First-principles data

Task: estimate the r2SCAN+rVV10 result for LiLaGeS3 [Pnma].
Answer: shear modulus G 29 GPa and Young's modulus E 73 GPa

Task: estimate the HSE06 result for garnet-type Ca3Lu2Ge3O12.
Answer: calculated smallest direct gap 5.16 eV

Q: What does r²SCAN give for Ca2SnTe3 [I4/mmm]?
A: The volume per atom is 32.7 A^3/atom.

Q: What does r²SCAN give for the (21-31) face of Sc4Hf3ZrFe16 [R3m]?
A: The surface energy per unit area is 2.44 J m⁻².

Task: estimate the r2SCAN+rVV10 result for TlSnNb2S4 [Pmm2].
Answer: ρ 6.21 g/cc, E_compound − E_competing phases 37 meV/atom, cohesive energy 4.97 eV per atom and DOS at the Fermi level 0.45 per eV per atom

In the lab, SrTi2O5 (Cmm2) shows a volume of 24.65 Å³/atom (diffraction).
Q: What does HSE06 give for SrTi2O5 [Cmcm]?
A: The volume per atom is 16.0 A^3/atom.

Task: estimate the r2SCAN+rVV10 result for MgTe2O5 [Pbcn].
Answer: ΔEf -1.66 eV per atom

Task: estimate the revTPSS result for Ir3ZnGa2 [P-3m1].
Answer: magnetic moment per atom 0.00 μB per atom

Q: What does r²SCAN give for the (0 0 1) face of PbHfO4 [P21212] (on: anion)?
A: The H adsorption energy at an anion site is -1.69 eV.

Q: What does r²SCAN give for ZrIr [Pnma]?
A: The calculated E_gap is 0.00 eV.

Q: What does band alignment in G0W0 (on r2SCAN's bands) give for the (0001) face of Sb2P2TeO8(PO4)2(P2O7) [R-3]?
A: The ionization energy (G0W0) is 11.78 eV and the G0W0 electron affinity of the most stable surface is 7.52 eV.

Q: What does r²SCAN give for TiSn6O8 [F-43m]?
A: The shear modulus G is 17 GPa and the Young's modulus E is 44 GPa.

Q: What does r²SCAN give for Mn2Fe2BAs2 [I4/m]?
A: The magnetic moment per atom is 1.47 μB per atom.

Q: What does rev-vdW-DF2 give for BiSiS3 [R-3] (remark: with spin-orbit coupling)?
A: The E_compound − E_competing phases is 52 meV/atom.

Task: estimate the r2SCAN0 result for Cs3Ta2As4O12Cl [P21/m].
Answer: volume per atom 19.8 A^3/atom

Q: What does r²SCAN give for the (010) surface of K4Cu2Te2S [P-1]?
A: The ionization potential (IP) is 2.61 eV.

Task: estimate the r²SCAN result for Ni16Pt15AuGe7Si24B [P1].
Answer: bulk modulus K 175 GPa

Task: estimate the r2SCAN+U result for the (0 1 1) face of manganese metasilicate clinopyroxene.
Answer: surface energy per unit area 1.11 J m⁻²

Q: What does HSE06 give for YbAl2O4 [P21] (remark: with spin-orbit coupling)?
A: The E_compound − E_competing phases is 53 meV/atom.

Task: estimate the r²SCAN result for the (0001) face of Zr8Ge2C7 [P-3m1].
Answer: surface energy per unit area 0.93 J m⁻²

Q: What does PBE0 give for Sr2ZrGeO6 [I4/m]?
A: The calculated smallest direct gap is 6.83 eV, the calculated band gap including spin-orbit coupling is 6.80 eV, the ρ is 5.86 g/cc and the E_compound − E_competing phases is 24 meV/atom.

Q: What does r2SCAN+U give for Cu3VO4 [Pmn21]?
A: The ρ is 5.71 g/cc and the E_compound − E_competing phases is 35 meV/atom.

Task: estimate the r²SCAN result for BaAl2O4 [P63/mcm].
Answer: electronic dielectric permittivity εel (r2SCAN meta-GGA) 2.93

Task: estimate the r²SCAN result for Na3AuO2 [Ibam].
Answer: ΔEf -1.20 eV per atom